Computed values

According to r2SCAN, Sc2Cr4Ga3C3 (space group C2/c) has a largest sphere-integrated spin magnetisation of 1.48 μB and an energy of the most stable non-altermagnetic spin configuration with respect to the most stable altermagnetic one of -40 meV per magnetic atom.
According to r2SCAN, Ru$_{6}$Mn$_{7}$ (space group C2) has a largest sphere-integrated spin magnetisation of 3.26 μB.
According to r2SCAN, manganese aluminum germanide (MnAlGe) (space group Cm) has a largest sphere-integrated spin magnetisation of 2.90 μB. Experimentally, MnAlGe (P4/nmm) has an ordered moment of 1.4 μB (powder, for Mn, neutron diffraction).
According to r²SCAN+rVV10, silver(II) hexafluoroantimonate (AgSb$_{2}$F$_{12}$) (space group P$\bar{1}$) has a largest sphere-integrated spin magnetisation of 0.62 μB.